{"formula": "InP", "sg": "P63mc", "case": "on the lattice of InAs", "lab value": "unstrained InP (F-43m): shear modulus = 34 GPa, Young's modulus = 95 GPa (polycrystal)", "xc": "PET-OMat-S+D3(BJ) (machine-learned potential)", "shear modulus (Hill average) [GPa]": 30.28, "Young's modulus (Hill average) [GPa]": 70.20, "elastic constant C11 [GPa]": 77.19, "elastic constant C12 [GPa]": 17.38, "elastic constant C13 [GPa]": 7.43, "elastic constant C33 [GPa]": 90.31}
{"formula": "tetradymite-type Sb2SeTe2", "lab value": "volume = 30.32 Å³/atom (302 K, diffraction)", "xc": "PET-MAD-S 1.6+D3(BJ) (machine-learned potential)", "volume [Å³ per atom]": 31.1}
{"formula": "Mg4SnGeSi2N8", "sg": "P1", "case": "-1% [001] uniaxial strain", "xc": "MACE-MPA-0 (machine-learned potential)", "energy relative to the unstrained cell [meV/atom]": 0.656, "uniaxial stress, positive in tension [GPa]": -1.813}
{"formula": "manganese boride MnB2", "sg": "P6/mmm", "lab value": "a = 3.008 Å (C32), density = 5.3 g/cm³ (hexagonal, 298 K)", "xc": "DFT (PBEsol)", "lattice constant a [Å]": 2.987, "lattice constant c [Å]": 2.881, "density [g/cm³]": 5.710, "mean distance to the nearest neighbour [Å]": 1.899, "shortest distance from B to its first shell of neighbours [Å]": 1.725, "longest distance from B to its first shell of neighbours [Å]": 1.725}
{"formula": "WSe3", "sg": "P6/mmm", "xc": "revPBE", "density of states within about 0.4 eV of the Fermi level [states/eV per atom]": 0.694}
{"formula": "V2GeO4F2", "sg": "Pnma", "xc": "vdW-DF-C09", "largest spin moment on one atom [μB]": 1.815}
{"formula": "zirconium aluminum nitride Zr3AlN", "sg": "Cmcm", "case": "under biaxial strain of -1.5% in the (001) plane, other dimensions fixed", "xc": "DFT (PBEsol)", "density of states within about 0.2 eV of the Fermi level [states/eV per atom]": 0.615}
{"formula": "CaAg2GeO4", "sg": "I-42m", "xc": "DFT-LDA", "lowest optical phonon at the zone centre (negative if imaginary) [cm⁻¹]": 29.48}
{"formula": "GeSn2N4", "sg": "P21/m", "case": "P = 5 GPa", "xc": "DFT (PBEsol)", "lattice constant a [Å]": 8.270, "lattice constant b [Å]": 3.278, "lattice constant c [Å]": 8.491, "density [g/cm³]": 5.961, "mean distance to the nearest neighbour [Å]": 1.906}
{"formula": "Cs3PBr6", "sg": "Fm-3m", "xc": "vdW-DF-cx", "hole mass (harmonic mean over directions) [m_e]": 0.553}
{"formula": "titanium selenide TiSe2", "sg": "P42/nmc", "xc": "DFT (PBE)", "energy of formation [eV per atom]": -0.76}
{"formula": "CSi3", "sg": "Imm2", "xc": "RPBE", "density of states within about 0.2 eV of the Fermi level [states/eV per atom]": 0.110}